First-principles data

According to DFT-r2SCAN, Al$_5$As$_2$P$_3$ (space group #44) (under 2 GPa pressure) has a lowest optical phonon at the zone centre (negative if imaginary) of 85.13 cm⁻¹, a mean lattice thermal conductivity at 300 K of 47.50 W/(m K) and a mean lattice thermal conductivity at 300 K with a single isotope of each element of 47.50 W/(m K).
At the DFT-r2SCAN level, Co$_2$NiRu$_2$ (space group #10) shows a lowest optical phonon at the zone centre (negative if imaginary) of 83.84 cm⁻¹.
At the DFT-PBEsol level, AgAl$_2$IO$_3$ (space group #8) shows a lowest optical phonon at the zone centre (negative if imaginary) of 39.61 cm⁻¹.
At the DFT-HSE06 level, Hf$_2$Sn (space group #65) (-1% (100) biaxial strain) shows a lowest optical phonon at the zone centre (negative if imaginary) of 88.33 cm⁻¹.
At the DFT-HSE06 level, Ca$_2$O$_{10}$SiSnTi$_2$ (space group #5) (+1.5% (010) biaxial strain) shows a lowest optical phonon at the zone centre (negative if imaginary) of -219.8 cm⁻¹.
According to r2SCAN+D3(BJ)-ATM, Ruddlesden–Popper O$_7$Sr$_3$Ti$_2$ (space group #139) has a lowest optical phonon at the zone centre (negative if imaginary) of 88.33 cm⁻¹, a mean electronic relative permittivity of 4.905, a long-wavelength refractive index (mean over directions) of 2.215 and a birefringence (extraordinary less ordinary index) of -0.043. In the lab, it shows an electronic permittivity of 4.7 (powder, infrared reflectivity fit).
According to DFT-PBEsol, Na$_3$PS$_4$ (sodium tetrathiophosphate) (space group #31) has a lowest optical phonon at the zone centre (negative if imaginary) of 28.87 cm⁻¹.
According to DFT-PBEsol, Cs2MgH4 (space group I4/mmm) (-1.2% biaxial strain in the (100) plane) has a lowest optical phonon at the zone centre (negative if imaginary) of 63.35 cm⁻¹, a mean electronic relative permittivity of 3.900 and a long-wavelength refractive index (mean over directions) of 1.975.